HSE run on CdZn3O4 (space group P-43m) finished: calculated least direct gap = 1.91 eV [lab value: CdZn3O4 (alloy, P63mc): band gap 2.46 eV (film, near-band-edge luminescence)]
HSE run on Zn₅TeSe₄ (space group I4̄m2) finished: calculated band gap = 1.99 eV
HSE run on Ba2ZnSe3 (space group Pnma) finished: calculated least direct gap = 2.66 eV, calculated band gap with spin-orbit coupling = 2.51 eV
PBE0 run on orthorhombic ZrSrO₃ (space group Pnma) finished: volume = 13.8 Å³ per atom [lab value: volume 13.79 Å³/atom (diffraction)]
r²SCAN run on antiperovskite SnY₃C(210) surface finished: work function = 3.14 eV
DD-r²SCANH with spin-orbit coupling run on zinc-blende CdTe finished: calculated band gap = 1.59 eV [lab value: band gap 1.5 eV (bulk)]
r²SCAN run on In₃Gd (space group Pm3̄m) finished: largest atomic moment = 7.22 μB, magnetisation = 0.00 T
r²SCAN with the coupling to phonons run on ZrSc₄N₄ (space group R3̄m), spin-orbit: if heavy finished: Sommerfeld coefficient γ in r2SCAN, with any correction for spin-orbit coupling = 11.39 mJ/(mol K²)
r²SCAN+rVV10 run on PbSb₂Te₄ (space group R3̄m) finished: formation energy = -0.23 eV per atom
r²SCAN+rVV10 run on GaPr₃O₆ (space group Cmc2₁) finished: formation energy = -3.31 eV per atom
r²SCAN, from the optical spectrum run on ThSiTe (space group I4/mmm) finished: plasma energy of the free electrons = 3.11 eV
r²SCAN run on Kurrol's salt (NaPO₃) (space group P2₁/c) finished: net magnetic moment = 0.00 μB per atom
r²SCAN, Reuss's bound at 300 K run on RhSr₂C₂ (space group P3̄m1) finished: Reuss bulk modulus at 300 K by r2SCAN = 57.6 GPa
r²SCAN run on L10 GaMn finished: net magnetic moment = 0.00 μB per atom
HSE run on AlYGeO₅ (space group Pbam) finished: formation energy = -2.87 eV per atom
HSE run on BaGe₂O₅ (space group Cmce), temperature: 300 finished: lattice thermal conductivity along c at 300 K by the Boltzmann equation in HSE06 = 2.04 W/(m K)
r²SCAN run on ZnMg₃N (space group Pm3̄m) finished: density = 3.30 g/cm³, energy above competing phases = 132 meV/atom, cohesive energy = 2.66 eV/atom, states at Fermi level = 0.32 per eV per atom
r²SCAN run on W (space group Pm-3n), (111) surface finished: work function = 4.33 eV [lab value: W (Im-3m): work function 4.46 eV (single crystal, (111) face, field emission)]
HSE run on Mg₃BN₃ (space group P6₃cm) finished: net magnetic moment = 0.00 μB per atom
r²SCAN run on CrScC₂ (space group Pmmn) finished: density = 4.87 g/cm³, energy above competing phases = 21 meV/atom, cohesive energy = 6.05 eV/atom, states at Fermi level = 0.18 per eV per atom
r²SCAN+rVV10 run on Cs4P2Se9 (space group C2/c) finished: bulk modulus = 15 GPa
r²SCAN run on Cd2ScSbO6 (space group R3) finished: volume = 12.2 Å³ per atom
r²SCAN run on Zr4N (space group P2/m) finished: density = 6.50 g/cm³, energy above competing phases = 27 meV/atom, cohesive energy = 6.31 eV/atom, states at Fermi level = 0.62 per eV per atom
r²SCAN run on GaLaTe₂(011) surface (space group P2₁/m) (remark: about 1.2 eV more on a face of like energy) finished: semilocal ionisation energy = 4.57 eV, semilocal electron affinity = 3.26 eV